Calculated properties

PtCuB (Fddd) by DFT (r2SCAN) => bulk modulus K 151 GPa
NaClO₄ (I-42m) by DFT (r2SCAN) => bulk modulus K 27 GPa
monoclinic FePO₄ by r²SCAN+U => bulk modulus K 58 GPa [measured: FePO4 (P3121): bulk modulus 24.2 GPa (high-pressure neutron powder diffraction)]
Cs₂HfF₆ (P-3m1) by r²SCAN+rVV10 => bulk modulus K 30 GPa
Pd₆AgGa₃ (C2/m), no spin by DFT-PBE => bulk modulus K 138 GPa
Mn₃HF₅ (I4₁md) by r²SCAN+U => bulk modulus K 86 GPa
Cr₃GaC (Pm-3m) by DFT (r2SCAN) => bulk modulus K 143 GPa
MgPdCuIn (F-43m) by DFT (r2SCAN) => bulk modulus K 108 GPa
RbBiIn₂O₆ (P6₃/m) by DFT (r2SCAN) => bulk modulus K 49 GPa
BaZn(CO₃)₂ (R-3m) by DFT (r2SCAN) => bulk modulus K 86 GPa
Sr₂Pb (Pnma) by r²SCAN+rVV10 => bulk modulus K 26 GPa
LaPdHg (P-62m) by DFT (r2SCAN) => bulk modulus K 82 GPa